Calculated properties

GaGeSiP (R3m) by r2SCAN meta-GGA => net magnetic moment μ 0.00 μB/atom
Ba₂CaHg₂ (I4/mmm, no. 139) by r2SCAN meta-GGA => photon-energy span of the hyperbolic band 0.00 eV, CIE 1976 a,b chroma 4, lightness L* 81, CIE a* 0.00, b* (yellowness/blueness) 4, minimum ħω_p over polarizations 2.24 eV
Hg₂O₈Te₂W (C2/c, no. 15) by HSE06 hybrid DFT => theoretical minimum direct band gap 4.29 eV, theoretical energy gap including spin-orbit interaction 4.25 eV, calculated density 5.95 g/cm3, energy above the lowest-energy combination of other phases 36 meV/atom
chalcopyrite zinc germanium arsenide by r2SCAN+rVV10, averaged at 300 K => average hole effective mass 0.30 mₑ [measured: hole mass 0.4 m_e (chalcopyrite)]
sulvanite-type copper vanadium telluride (P-43m, no. 215) by r2SCAN, of the electrons alone => optical refractive index 3.180, optical anisotropy Δn 0.000
AsBe₂Sc₃Si₂ (P-6m2, no. 187) by r2SCAN+rVV10 => volume 16.4 Å³ per atom
Sr2ICl3 (Pn-3m) by r2SCAN+rVV10 => wavenumber of the softest optical phonon -37 cm-1, frequency of the highest phonon mode 205 cm-1
Li3Sn2Cl7 (P1) by r2SCAN+rVV10 => net magnetic moment μ 0.00 μB/atom
BaLaON (Cc) by GW (G0W0 from r2SCAN) => theoretical E_gap 2.22 eV
Hg₂Mo₂O₇ (P-1, no. 2) by r2SCAN with independent particles and HSE06's gap, at 589 nm => refractive-index anisotropy Δn at 589 nm (when below the direct energy gap) 0.417, sub-direct-gap refractive index n(589 nm) 2.26
ReTc₃ (Pm-3m, no. 221) by GGA-PBEsol => electron-phonon-coupling-weighted log-average phonon energy 17.3 meV, London penetration depth λ_L in the clean limit 29 nm, ξ_0 (clean limit) 28 nm, superconducting gap variation over the Fermi surface 45 %, λ⟨ω²⟩ 383 meV²
RaBaSi (Pnma) by HSE06 hybrid DFT => volume 40.7 Å³ per atom
LiReO4 (C2/m) by r2SCAN meta-GGA => formation energy per atom -1.99 eV/atom [measured: LiReO4 (phase not stated): formation enthalpy -1060.4 kJ/mol (298.15 K)]
ordered Mg₀.₅Zn₀.₅Al (Cmcm, no. 63) by GGA-PBEsol => theoretical E_gap 0.00 eV
thallium antimony sulfide (TlSbS₂) (Cm, no. 8) by r2SCAN+rVV10 => calculated density 6.36 g/cm3, atomisation energy per atom 3.20 eV/atom [measured: TlSbS2 (weissbergite, P-1): density 5.79 g/cm³]
beryllium diboride (BeB₂) (P6₃/mmc, no. 194) by r2SCAN meta-GGA => net magnetic moment μ 0.00 μB/atom
C15 Rh₂Y by GGA-PBEsol => calculated density 9.49 g/cm3, Fermi-level density of states 0.49 per eV per atom
ordered K₀.₅Na₀.₅TaO₃ (R3, no. 146) by r2SCAN meta-GGA => net magnetic moment μ 0.00 μB/atom
β-zirconium by r2SCAN meta-GGA => volume 22.9 Å³ per atom [measured: volume 23.72 Å³/atom (diffraction)]
GeNiSc (Pnma, no. 62) by r2SCAN meta-GGA => calculated density 6.34 g/cm3, energy above the lowest-energy combination of other phases -63 meV/atom, atomisation energy per atom 5.04 eV/atom, Fermi-level density of states 0.43 per eV per atom
Tl2HfSe3 (C2/m) by HSE06 hybrid DFT => theoretical E_gap 1.46 eV
lutetium niobate (LuNbO₄) (I4₁/amd, no. 141) by r2SCAN meta-GGA => volume 14.0 Å³ per atom
N₃NbS₃Ta₂ (Pmmn, no. 59) by G0W0 with spin-orbit coupling => theoretical E_gap 1.34 eV
wurtzite-derived beryllium silicon nitride by r2SCAN meta-GGA => m_e* 0.49 mₑ
Cs2PbGeBr6 (Fm-3m) by r2SCAN+rVV10 => m_e* 0.24 mₑ
BaAu2Bi2 (P4/nmm) by r2SCAN+rVV10 => theoretical E_gap 0.00 eV
AsSeSn₂ (R-3m, no. 166) by r2SCAN meta-GGA => formation energy per atom -0.19 eV/atom
KSbTe₂ (R-3m, no. 166), temperature: 600, carriers: holes, doping: 19 by derived from strained cells' stresses (r2SCAN+rVV10) => v_L 3.3 km s⁻¹
InSbO4 (I41md) by HSE06 hybrid DFT => theoretical minimum direct band gap 2.27 eV
Cl₄INb (C2/c, no. 15) by r2SCAN+rVV10 => net magnetic moment μ 0.00 μB/atom
indium(III) telluride (In₂Te₃) (Cc, no. 9) by HSE06 hybrid DFT => theoretical E_gap 1.31 eV [measured: In2Te3 (α, F-43m): band gap 1.1 eV (298 K)]
CTh₂Y (P-3m1, no. 164) by r2SCAN meta-GGA => calculated density 8.52 g/cm3, energy above the lowest-energy combination of other phases 102 meV/atom, atomisation energy per atom 6.07 eV/atom